Task: estimate the DFT-PBEsol result for dinickel boride (space group #140).
Answer: formation enthalpy -0.35 eV/atom
In the lab, it shows a formation enthalpy of -0.22 eV/atom (tetragonal, 298 K).

Task: estimate the DFT-HSE06 result for olivine-type beryllium aluminium oxide.
Answer: formation enthalpy -3.08 eV/atom
Experiment gives it a formation enthalpy of -3.4066 eV/atom (chrysoberyl, 298.15 K).

Q: What does r2SCAN+rVV10 give for B2 RuSc?
A: The formation enthalpy is -0.55 eV/atom.
In experiments on it, the formation enthalpy is -89 kJ/mol (give or take 0.023, by direct synthesis calorimetry).

Task: estimate the revPBE result for Tl3TaS4 (space group I-43m).
Answer: formation enthalpy -0.70 eV/atom

Q: What does r2SCAN+rVV10 give for 1T-zirconium(IV) selenide?
A: The formation enthalpy is -1.57 eV/atom.

Task: estimate the r2SCAN, corrected for spin-orbit coupling result for spinel-type potassium mercuricyanide.
Answer: formation enthalpy -0.02 eV/atom
Experimentally, it has a formation enthalpy of -32.2 kJ/mol.

Q: What does MS2 give for pyrochlore neodymium zirconium oxide?
A: The formation enthalpy is -3.54 eV/atom.
Measurements on it find a formation enthalpy of -4122 kJ/mol (298 K).

Q: What does BLYP give for Ce15B8N25 (space group #167)?
A: The formation enthalpy is -1.39 eV/atom.